First-principles data

[vdW-DF-cx] xenotime thulium phosphate (remark: 4f levels left out): calculated smallest direct band-gap energy Eg,dir = 6.15 eV
[LAK] o-LuFeO3: calculated smallest direct band-gap energy Eg,dir = 2.14 eV [expt.: optical gap = 2.06 eV (orthorhombic perovskite, powder, UV-visible absorbance)]
[MS2] α-manganese molybdate: formation energy from the elements = -1.9 eV atom⁻¹ [expt.: formation enthalpy = -2.058 eV/atom (298 K, solution calorimetry)]
[BEEF-vdW] A15 trivanadium silicide: formation energy from the elements = -0.5 eV atom⁻¹ [expt.: formation enthalpy = -186 kJ/mol]